Relaxed structures from a DFT study of Ce on Ga's site in Ga2O3 (R-3c)

They can include metastable forms and reference structures, such as a clean host or a free molecule. Learned potentials proposed many of the starting structures, and made any amorphous part.

A periodic cell (CeGa31O48, charge +1), relaxed in DD-RSH-CAM:
80
Lattice="-4.9855 -8.6352 0 -9.971 0 0 -4.9855 -2.8784 -8.9624" pbc="T T T"
Ga -14.954 -8.637 -8.662
Ga -9.992 -8.534 -8.722
Ga -7.552 -4.392 -8.722
Ga -12.358 -4.349 -8.723
O -8.874 -9.827 -7.868
O -9.195 -7.026 -7.859
O -11.454 -5.793 -7.861
O -14.035 -4.671 -7.869
O -9.254 -4.451 -7.859
O -6.993 -2.775 -7.867
O -14.022 -10.059 -7.822
O -11.697 -8.792 -7.83
O -16.651 -8.729 -7.823
O -14.188 -7.118 -7.822
O -6.471 -5.738 -7.83
O -11.734 -2.738 -7.831
Ce -4.983 -2.882 -7.302
Ga -12.445 -7.205 -7.015
Ga -7.476 -7.18 -7.015
Ga -9.983 -2.889 -7.015
Ga -17.366 -10.01 -6.388
Ga -12.559 -10.039 -6.387
Ga -14.938 -5.864 -6.387
Ga -9.968 -5.758 -6.431
O -15.681 -10.203 -5.573
O -10.79 -10.184 -5.574
O -13.236 -8.486 -5.572
O -8.229 -8.494 -5.583
O -15.946 -7.226 -5.571
O -10.948 -7.201 -5.606
O -13.205 -5.901 -5.583
O -8.228 -5.889 -5.606
O -5.727 -4.259 -5.575
O -10.729 -4.191 -5.607
O -8.472 -2.886 -5.582
O -13.389 -2.837 -5.574
Ga -9.978 -8.627 -4.773
Ga -12.448 -4.317 -4.773
Ga -7.48 -4.333 -4.773
Ga -14.954 -8.638 -4.738
Ga -12.459 -7.187 -4.178
Ga -7.485 -7.201 -4.179
Ga -9.96 -2.886 -4.178
Ga -4.982 -2.88 -4.188
O -9.223 -7.323 -3.368
O -11.697 -5.616 -3.368
O -8.983 -4.332 -3.369
O -3.989 -4.304 -3.382
O -6.711 -3.027 -3.381
O -4.245 -1.306 -3.381
O -11.503 -8.631 -3.337
O -6.491 -8.638 -3.338
O -14.198 -7.326 -3.337
O -6.712 -5.651 -3.335
O -11.686 -2.988 -3.335
O -9.212 -1.306 -3.338
Ga -4.958 -5.746 -2.557
Ga -7.477 -1.468 -2.557
Ga -2.512 -1.425 -2.557
Ga -9.968 -5.758 -2.539
Ga -14.953 -8.637 -1.952
Ga -9.985 -8.627 -1.972
Ga -12.443 -4.309 -1.971
Ga -7.475 -4.34 -1.972
O -8.258 -8.781 -1.165
O -13.438 -5.729 -1.164
O -8.208 -2.771 -1.166
O -10.723 -7.065 -1.124
O -8.462 -5.761 -1.123
O -10.719 -4.456 -1.125
O -5.732 -4.449 -1.143
O -3.252 -2.749 -1.141
O -5.963 -1.448 -1.142
O -13.255 -8.75 -1.03
O -5.735 -7.116 -1.027
O -10.912 -1.416 -1.027
Ga -7.535 -7.205 -0.313
Ga -12.437 -7.143 -0.313
Ga -9.932 -2.93 -0.314
Ga -4.983 -2.881 -0.304

A periodic cell (CeGa31O48, charge -1), relaxed in DD-RSH-CAM with forces of up to 0.13 eV/Å left:
80
Lattice="-4.9855 -8.6352 0 -9.971 0 0 -4.9855 -2.8784 -8.9624" pbc="T T T"
Ga -14.956 -8.636 -8.655
Ga -10.003 -8.525 -8.694
Ga -7.556 -4.397 -8.695
Ga -12.351 -4.344 -8.695
O -8.842 -9.77 -7.852
O -14.04 -10.049 -7.811
O -11.71 -8.777 -7.817
O -16.637 -8.719 -7.808
O -14.196 -7.137 -7.806
O -9.197 -7.017 -7.841
O -11.453 -5.799 -7.846
O -6.484 -5.754 -7.824
O -14.006 -4.732 -7.843
O -9.263 -4.45 -7.842
O -7.056 -2.77 -7.842
O -11.717 -2.731 -7.821
Ce -4.977 -2.883 -7.44
Ga -12.46 -7.206 -7.001
Ga -7.473 -7.185 -7.001
Ga -9.981 -2.877 -7
Ga -17.387 -10.025 -6.375
Ga -12.532 -10.049 -6.37
Ga -14.946 -5.833 -6.372
Ga -9.972 -5.758 -6.416
O -15.693 -10.198 -5.553
O -10.782 -10.177 -5.563
O -13.235 -8.496 -5.554
O -8.224 -8.487 -5.565
O -10.946 -7.2 -5.586
O -13.206 -5.91 -5.565
O -8.231 -5.883 -5.591
O -5.742 -4.251 -5.568
O -10.735 -4.191 -5.593
O -8.483 -2.879 -5.56
O -13.397 -2.845 -5.574
O -15.94 -7.215 -5.549
Ga -9.979 -8.637 -4.77
Ga -12.461 -4.31 -4.773
Ga -7.474 -4.325 -4.769
Ga -14.955 -8.635 -4.733
Ga -12.461 -7.185 -4.165
Ga -7.487 -7.198 -4.166
Ga -9.964 -2.884 -4.165
Ga -4.989 -2.877 -4.247
O -9.228 -7.319 -3.356
O -11.697 -5.612 -3.358
O -8.988 -4.333 -3.36
O -3.99 -4.295 -3.378
O -6.711 -3.029 -3.371
O -4.255 -1.305 -3.373
O -11.515 -8.629 -3.315
O -6.498 -8.636 -3.321
O -14.2 -7.322 -3.318
O -6.71 -5.656 -3.312
O -11.687 -2.976 -3.314
O -9.216 -1.306 -3.318
Ga -9.971 -5.756 -2.529
Ga -4.947 -5.731 -2.547
Ga -7.476 -1.482 -2.546
Ga -2.533 -1.417 -2.547
Ga -9.994 -8.624 -1.966
Ga -12.442 -4.301 -1.969
Ga -7.475 -4.344 -1.966
Ga -14.956 -8.635 -1.948
O -8.268 -8.78 -1.156
O -13.435 -5.716 -1.157
O -8.205 -2.776 -1.159
O -10.73 -7.061 -1.119
O -8.461 -5.763 -1.113
O -10.717 -4.45 -1.119
O -5.73 -4.448 -1.13
O -3.253 -2.744 -1.131
O -5.966 -1.446 -1.127
O -13.278 -8.74 -0.982
O -5.733 -7.137 -0.978
O -10.891 -1.393 -0.968
Ga -7.547 -7.21 -0.285
Ga -12.439 -7.127 -0.29
Ga -9.922 -2.936 -0.288
Ga -4.983 -2.878 -0.293

A periodic cell (CeGa31O48, charge -1, net moment 2 μB), relaxed in DD-RSH-CAM with forces of up to 0.12 eV/Å left:
80
Lattice="-4.9855 -8.6352 0 -9.971 0 0 -4.9855 -2.8784 -8.9624" pbc="T T T"
Ga -14.956 -8.636 -8.657
Ga -9.988 -8.526 -8.697
Ga -12.364 -4.357 -8.694
Ga -7.564 -4.386 -8.698
O -8.806 -9.719 -7.855
O -13.986 -4.785 -7.852
O -7.12 -2.767 -7.852
O -14.063 -10.04 -7.805
O -11.693 -8.787 -7.811
O -16.616 -8.705 -7.801
O -14.191 -7.162 -7.8
O -9.189 -7.007 -7.845
O -11.448 -5.81 -7.848
O -6.483 -5.736 -7.815
O -9.277 -4.45 -7.845
O -11.737 -2.742 -7.812
Ce -4.983 -2.872 -7.449
Ga -12.459 -7.211 -7.003
Ga -7.468 -7.181 -7.003
Ga -9.987 -2.876 -7.003
Ga -12.54 -10.063 -6.377
Ga -17.391 -10.01 -6.377
Ga -14.928 -5.832 -6.379
Ga -9.971 -5.757 -6.422
O -15.696 -10.197 -5.551
O -13.233 -8.503 -5.551
O -8.224 -8.476 -5.558
O -10.945 -7.197 -5.588
O -13.195 -5.914 -5.558
O -8.233 -5.884 -5.593
O -10.733 -4.193 -5.593
O -8.49 -2.886 -5.555
O -10.806 -10.163 -5.538
O -15.934 -7.21 -5.548
O -5.739 -4.279 -5.544
O -13.366 -2.825 -5.541
Ga -9.982 -8.635 -4.77
Ga -12.458 -4.306 -4.774
Ga -7.472 -4.33 -4.771
Ga -14.954 -8.635 -4.732
Ga -4.987 -2.877 -4.267
Ga -12.459 -7.185 -4.166
Ga -7.486 -7.197 -4.166
Ga -9.964 -2.885 -4.166
O -9.231 -7.318 -3.357
O -11.694 -5.609 -3.359
O -8.985 -4.338 -3.361
O -3.988 -4.29 -3.382
O -6.706 -3.033 -3.376
O -4.263 -1.306 -3.377
O -11.521 -8.623 -3.306
O -6.497 -8.635 -3.32
O -14.198 -7.323 -3.316
O -6.712 -5.662 -3.305
O -11.678 -2.976 -3.305
O -9.216 -1.306 -3.316
Ga -4.944 -5.726 -2.555
Ga -7.474 -1.487 -2.553
Ga -2.54 -1.418 -2.557
Ga -9.97 -5.755 -2.525
Ga -10.004 -8.625 -1.967
Ga -7.469 -4.352 -1.968
Ga -12.437 -4.293 -1.969
Ga -14.956 -8.636 -1.937
O -8.277 -8.782 -1.18
O -13.432 -5.71 -1.179
O -8.202 -2.783 -1.182
O -10.739 -7.059 -1.118
O -8.458 -5.771 -1.114
O -5.727 -4.452 -1.127
O -10.711 -4.443 -1.118
O -3.254 -2.74 -1.128
O -5.974 -1.447 -1.122
O -13.271 -8.741 -0.983
O -5.737 -7.13 -0.981
O -10.897 -1.402 -0.973
Ga -7.554 -7.225 -0.28
Ga -12.448 -7.116 -0.283
Ga -9.908 -2.932 -0.28
Ga -4.985 -2.878 -0.292

A periodic cell (CeGa31O48, net moment 1 μB), relaxed in DD-RSH-CAM:
80
Lattice="-4.9855 -8.6352 0 -9.971 0 0 -4.9855 -2.8784 -8.9624" pbc="T T T"
Ga -14.955 -8.638 -8.661
Ga -9.982 -8.526 -8.71
Ga -12.359 -4.361 -8.711
Ga -7.56 -4.38 -8.706
O -8.806 -9.728 -7.874
O -9.185 -7.007 -7.858
O -11.443 -5.81 -7.86
O -13.986 -4.785 -7.871
O -9.274 -4.449 -7.858
O -7.109 -2.755 -7.873
O -14.06 -10.044 -7.813
O -11.69 -8.787 -7.828
O -16.621 -8.706 -7.812
O -14.184 -7.159 -7.811
O -6.476 -5.734 -7.827
O -11.737 -2.746 -7.827
Ce -4.976 -2.888 -7.46
Ga -12.452 -7.215 -7.014
Ga -7.465 -7.181 -7.014
Ga -9.989 -2.877 -7.013
Ga -12.538 -10.066 -6.392
Ga -17.4 -10.016 -6.391
Ga -14.926 -5.839 -6.389
Ga -9.968 -5.758 -6.433
O -15.699 -10.201 -5.565
O -10.804 -10.167 -5.551
O -13.229 -8.504 -5.565
O -8.223 -8.479 -5.568
O -15.936 -7.215 -5.563
O -10.945 -7.201 -5.602
O -13.195 -5.916 -5.568
O -8.23 -5.885 -5.603
O -5.732 -4.283 -5.55
O -10.731 -4.195 -5.603
O -8.488 -2.888 -5.567
O -13.366 -2.835 -5.548
Ga -14.954 -8.639 -4.751
Ga -9.982 -8.637 -4.782
Ga -12.454 -4.31 -4.78
Ga -7.468 -4.331 -4.781
Ga -4.982 -2.88 -4.274
Ga -12.459 -7.188 -4.178
Ga -7.485 -7.202 -4.178
Ga -9.96 -2.886 -4.178
O -9.231 -7.319 -3.37
O -11.69 -5.613 -3.37
O -8.982 -4.34 -3.371
O -3.983 -4.293 -3.386
O -6.705 -3.036 -3.387
O -4.258 -1.306 -3.387
O -11.517 -8.626 -3.316
O -6.491 -8.639 -3.333
O -14.2 -7.327 -3.333
O -6.709 -5.666 -3.316
O -11.674 -2.978 -3.313
O -9.212 -1.305 -3.333
Ga -4.941 -5.731 -2.564
Ga -7.473 -1.488 -2.563
Ga -2.533 -1.419 -2.562
Ga -9.968 -5.758 -2.535
Ga -14.954 -8.637 -1.953
Ga -10.001 -8.627 -1.981
Ga -7.467 -4.353 -1.98
Ga -12.436 -4.295 -1.979
O -8.276 -8.78 -1.191
O -13.43 -5.712 -1.191
O -8.2 -2.786 -1.192
O -10.737 -7.062 -1.126
O -8.459 -5.772 -1.125
O -5.724 -4.452 -1.139
O -10.71 -4.447 -1.126
O -3.25 -2.739 -1.135
O -5.971 -1.452 -1.137
O -13.27 -8.749 -1.004
O -5.73 -7.128 -1.002
O -10.903 -1.405 -1.001
Ga -7.547 -7.221 -0.297
Ga -12.448 -7.124 -0.297
Ga -9.912 -2.932 -0.297
Ga -4.981 -2.879 -0.303

A periodic cell (CeGa31O48, charge +2, net moment 1 μB), relaxed in HSE06 with forces of up to 0.11 eV/Å left:
80
Lattice="-4.9855 -8.6352 0 -9.971 0 0 -4.9855 -2.8784 -8.9624" pbc="T T T"
Ga -14.991 -8.695 -8.742
Ga -9.997 -8.536 -8.716
Ga -12.365 -4.377 -8.725
Ga -7.57 -4.383 -8.709
O -8.892 -9.839 -7.855
O -9.191 -7.023 -7.859
O -11.443 -5.793 -7.855
O -6.457 -5.744 -7.854
O -14.053 -4.856 -7.884
O -9.259 -4.439 -7.854
O -6.961 -2.772 -7.865
O -14.021 -10.052 -7.836
O -11.685 -8.787 -7.817
O -16.644 -8.736 -7.826
O -11.758 -2.759 -7.829
O -14.136 -7.255 -7.629
Ce -4.95 -2.925 -7.318
Ga -7.463 -7.177 -7.042
Ga -9.994 -2.876 -7.022
Ga -12.314 -7.204 -6.941
Ga -17.373 -10.009 -6.384
Ga -12.534 -10.046 -6.395
Ga -9.928 -5.731 -6.423
Ga -14.934 -5.835 -6.303
O -15.683 -10.202 -5.58
O -10.772 -10.187 -5.593
O -13.238 -8.483 -5.584
O -8.224 -8.488 -5.594
O -15.937 -7.224 -5.574
O -10.914 -7.179 -5.577
O -13.183 -5.892 -5.553
O -8.204 -5.877 -5.611
O -10.721 -4.184 -5.599
O -5.727 -4.243 -5.581
O -8.465 -2.877 -5.594
O -13.389 -2.849 -5.592
Ga -9.96 -8.638 -4.786
Ga -12.436 -4.305 -4.763
Ga -7.483 -4.315 -4.774
Ga -14.961 -8.642 -4.744
Ga -7.484 -7.193 -4.186
Ga -9.962 -2.878 -4.188
Ga -4.983 -2.871 -4.196
Ga -12.461 -7.171 -4.132
O -9.221 -7.326 -3.372
O -8.986 -4.324 -3.374
O -3.992 -4.294 -3.383
O -6.712 -3.023 -3.392
O -4.248 -1.303 -3.39
O -11.518 -8.628 -3.331
O -6.497 -8.625 -3.349
O -14.2 -7.314 -3.333
O -11.69 -5.604 -3.344
O -6.716 -5.645 -3.337
O -11.679 -2.982 -3.32
O -9.216 -1.301 -3.34
Ga -9.953 -5.761 -2.586
Ga -4.966 -5.725 -2.558
Ga -7.481 -1.479 -2.578
Ga -2.521 -1.41 -2.57
Ga -14.961 -8.595 -1.972
Ga -9.998 -8.632 -1.972
Ga -12.451 -4.308 -1.96
Ga -7.477 -4.346 -1.972
O -8.274 -8.776 -1.161
O -13.444 -5.732 -1.16
O -8.236 -2.786 -1.175
O -10.754 -7.072 -1.137
O -8.477 -5.756 -1.119
O -10.707 -4.442 -1.094
O -5.741 -4.442 -1.143
O -3.251 -2.744 -1.14
O -5.98 -1.457 -1.15
O -10.948 -1.357 -1.055
O -13.304 -8.769 -0.985
O -5.747 -7.096 -1.033
Ga -10.01 -2.838 -0.445
Ga -12.469 -7.164 -0.315
Ga -7.533 -7.206 -0.324
Ga -4.981 -2.884 -0.314

A periodic cell (CeGa31O48, charge +2, net moment 1 μB), relaxed in DD-RSH-CAM with forces of up to 0.21 eV/Å left:
80
Lattice="-4.9855 -8.6352 0 -9.971 0 0 -4.9855 -2.8784 -8.9624" pbc="T T T"
Ga -15.001 -8.716 -8.759
Ga -9.995 -8.535 -8.718
Ga -12.366 -4.38 -8.728
Ga -7.577 -4.377 -8.715
O -8.889 -9.837 -7.858
O -9.193 -7.021 -7.86
O -11.448 -5.796 -7.851
O -6.46 -5.742 -7.858
O -14.064 -4.84 -7.897
O -9.261 -4.442 -7.853
O -6.964 -2.766 -7.866
O -14.025 -10.054 -7.839
O -11.681 -8.785 -7.812
O -16.644 -8.736 -7.829
O -11.757 -2.758 -7.828
O -14.132 -7.28 -7.621
Ce -4.953 -2.917 -7.329
Ga -7.463 -7.176 -7.04
Ga -9.992 -2.876 -7.016
Ga -12.299 -7.213 -6.919
Ga -17.369 -10.007 -6.39
Ga -12.534 -10.046 -6.395
Ga -9.925 -5.728 -6.428
Ga -14.932 -5.83 -6.308
O -15.682 -10.202 -5.579
O -10.769 -10.187 -5.59
O -13.226 -8.485 -5.573
O -8.216 -8.486 -5.594
O -15.927 -7.223 -5.578
O -10.907 -7.179 -5.572
O -13.182 -5.895 -5.555
O -8.201 -5.877 -5.611
O -10.719 -4.183 -5.597
O -5.724 -4.241 -5.582
O -8.467 -2.877 -5.594
O -13.39 -2.85 -5.593
Ga -9.955 -8.639 -4.781
Ga -12.436 -4.306 -4.759
Ga -7.482 -4.315 -4.771
Ga -14.952 -8.644 -4.741
Ga -7.48 -7.193 -4.192
Ga -9.962 -2.878 -4.193
Ga -4.981 -2.872 -4.201
Ga -12.462 -7.176 -4.131
O -6.495 -8.626 -3.35
O -9.219 -7.327 -3.373
O -8.984 -4.325 -3.376
O -3.989 -4.294 -3.383
O -6.712 -3.027 -3.393
O -4.249 -1.302 -3.39
O -11.515 -8.629 -3.325
O -14.201 -7.313 -3.329
O -11.69 -5.604 -3.344
O -6.716 -5.644 -3.336
O -11.68 -2.982 -3.32
O -9.216 -1.3 -3.338
Ga -9.951 -5.761 -2.589
Ga -4.965 -5.722 -2.552
Ga -7.48 -1.484 -2.577
Ga -2.525 -1.408 -2.568
Ga -14.964 -8.591 -1.977
Ga -10.001 -8.635 -1.977
Ga -12.451 -4.306 -1.964
Ga -7.477 -4.35 -1.977
O -8.279 -8.777 -1.163
O -13.446 -5.727 -1.161
O -8.237 -2.789 -1.177
O -10.761 -7.073 -1.139
O -8.481 -5.761 -1.119
O -10.703 -4.438 -1.091
O -5.741 -4.444 -1.14
O -3.251 -2.741 -1.139
O -5.986 -1.46 -1.146
O -10.953 -1.348 -1.056
O -13.312 -8.766 -0.979
O -5.749 -7.094 -1.03
Ga -10.018 -2.822 -0.454
Ga -12.477 -7.163 -0.307
Ga -7.536 -7.208 -0.315
Ga -4.983 -2.885 -0.307
